{"compound": "PbSnSeTe", "space_group": "R-3m", "method": "GGA-PBEsol", "remark": "doubtful: differences from other cells or methods may come from unequal k-meshes, smearings or other settings; without LO-TO splitting", "ω_max(Γ) [1/cm]": 145}
{"compound": "SrCaZnAs2", "space_group": "Cmc21", "system": "+1.6% biaxial strain in (100), no Poisson relaxation", "method": "PET-OMAD-S (machine-learned potential)", "strain energy Es [meV per atom]": 3.685, "avg. in-plane stress (+ = tension) [GPa]": 1.468}
{"compound": "Ti2AgAl3", "space_group": "Cmmm", "method": "r²SCAN", "remark": "without LO-TO splitting", "ω_max(Γ) [1/cm]": 343}
{"compound": "Pt3Ag2Cu", "space_group": "P-3m1", "method": "GGA-PBEsol", "E_form [eV/atom]": -0.08}
{"compound": "In2Al2GaP4As", "space_group": "Imm2", "method": "r²SCAN", "V/N [A^3/atom]": 22.9}
{"compound": "Hf2RuRh", "space_group": "Fm-3m", "system": "at the lattice parameters of Ti2RuRh", "method": "GGA-PBEsol", "electron-phonon coupling constant λ": 0.442, "electron mean free path at 300 K [nm]": 6.762}
{"compound": "Li2BaSnTe2Se2", "space_group": "Fmm2", "method": "r²SCAN", "computed bandgap [eV]": 1.49}
{"compound": "SrBe2N2", "space_group": "I4/mcm", "method": "r²SCAN", "V/N [A^3/atom]": 11.9, "experimental value": "volume = 11.93 Å³/atom (diffraction)"}
{"compound": "Sc3InO", "space_group": "Pm-3m", "method": "LAK", "E_form [eV/atom]": -1.54}
{"compound": "AlPSe3", "space_group": "C2/m", "method": "HSE06+D3(BJ)", "remark": "doubtful", "hole effective mass mh* harmonically averaged over directions [m_e]": 0.530}
{"compound": "NaLi3B2F10", "space_group": "C2/m", "system": "+0.5% isotropic strain within the (001) plane", "method": "GW (G0W0 from HSE06)", "computed min. direct gap [eV]": 12.62}
{"compound": "CoPd2Ni3As3", "space_group": "Amm2", "method": "PET-OMat-S (machine-learned potential)", "bulk modulus B [GPa]": 155}
{"compound": "gallium telluride (GaTe)", "space_group": "Fmm2", "system": "at the lattice parameters of AlTe", "method": "HSE06+D3(BJ)", "computed min. direct gap [eV]": 1.644, "experimental value": "GaTe (P63/mmc): smallest direct gap = 1.45 eV (film, optical transmission)"}
{"compound": "Sr3Y2O6", "space_group": "I4/mmm", "method": "r²SCAN", "V/N [A^3/atom]": 17.1}
{"compound": "YAlN2", "space_group": "C2/m", "method": "PET-OMAD-S (machine-learned potential)", "remark": "without LO-TO splitting", "ω_max(Γ) [1/cm]": 784}
{"compound": "RbPbIrH6", "space_group": "P3m1", "method": "DD-r2SCANH", "computed bandgap [eV]": 3.52}
{"compound": "Nb3Co", "space_group": "Fm-3m", "method": "HISS", "computed bandgap [eV]": 0.00}
{"compound": "MgCo4Te2Se3", "space_group": "P1", "method": "PET-OMat-S (machine-learned potential)", "bulk modulus B [GPa]": 52}
{"compound": "Ca2GdO3", "space_group": "P-3m1", "method": "r²SCAN", "remark": "not the ground state", "bulk modulus B [GPa]": 128}
{"compound": "Bi2Se3", "space_group": "C2/m", "method": "PET-OMat-S+D3(BJ) (machine-learned potential)", "highest Gamma-point phonon wavenumber of the calculated cell [1/cm]": 177.7}
{"compound": "PtAg3", "space_group": "P4/mmm", "method": "HSE12s", "density of electronic states g(E) within roughly 0.2 eV on either side of the Fermi level [states/eV per atom]": 0.266, "mean magnitude of the group velocity on the Fermi surface [10⁵ m/s]": 12.14}
{"compound": "LaSc2Ga2", "space_group": "I4/mmm", "method": "PET-OMat-S (machine-learned potential)", "bulk modulus B [GPa]": 61}
{"compound": "Ti4GeSi", "space_group": "I422", "method": "GGA-PBEsol", "density of electronic states g(E) within roughly 0.2 eV on either side of the Fermi level [states/eV per atom]": 0.517, "shear modulus (VRH average) [GPa]": 102.0, "aggregate Young's modulus Y (VRH) [GPa]": 247.5, "elastic stiffness c11 [GPa]": 245.4, "elastic stiffness c12 [GPa]": 98.21, "elastic stiffness c13 [GPa]": 80.45}
{"compound": "nickel disilicide (NiSi2)", "space_group": "Fm-3m", "method": "PBEsol+DMFT", "long-time d-shell moment in the paramagnet (maximum over sites) [μB]": 0.033, "highest instantaneous on-site magnetic moment of the d electrons [μB]": 0.971, "mass enhancement m*/m": 1.060}